Simulation summary

SbAl2PAs2 in I-4m2, external pressure of 2 GPa by TPSS => mean atomic volume 24.6 Å^3/atom
InGa2Al2As5 in R3m by DFT-PBE => mean atomic volume 25.0 Å^3/atom
Ge2Si in C2/m by DFT (LDA) => mean atomic volume 21.0 Å^3/atom
MoO3 in Cmcm, +2% biaxial strain in the (010) plane by rev-vdW-DF2 => mean atomic volume 12.9 Å^3/atom; vs lab value: unstrained MoO3 (Pnma): volume = 12.68 Å³/atom (diffraction)
rhenium hexachloride (ReCl6) in R-3 by DFT (LDA) (remark: doubtful) => mean atomic volume 21.3 Å^3/atom
NaBa2Fe3O6 in Fmmm by PBE+U => mean atomic volume 15.6 Å^3/atom
ordered Hf0.25Zr0.75S2 in P-42m, external pressure of 6 GPa by GFN1-xTB (tight binding) => mean atomic volume 19.3 Å^3/atom
LiAgGeO3 in Pmm2 by DFT-PBE => mean atomic volume 14.0 Å^3/atom
Tl2Li2SnS4 in Ibam by DFT-PBEsol => mean atomic volume 23.2 Å^3/atom
SnZn2O3 in P3m1 by MACE-MPA-0 (machine-learned potential) => mean atomic volume 14.4 Å^3/atom
WSiC2 in P3m1 by DFT-PBE => mean atomic volume 11.7 Å^3/atom
ordered Ge0.25Si0.75O2 in Fmm2, external pressure of 6 GPa by PET-MAD-S 1.6 (machine-learned potential) => mean atomic volume 17.5 Å^3/atom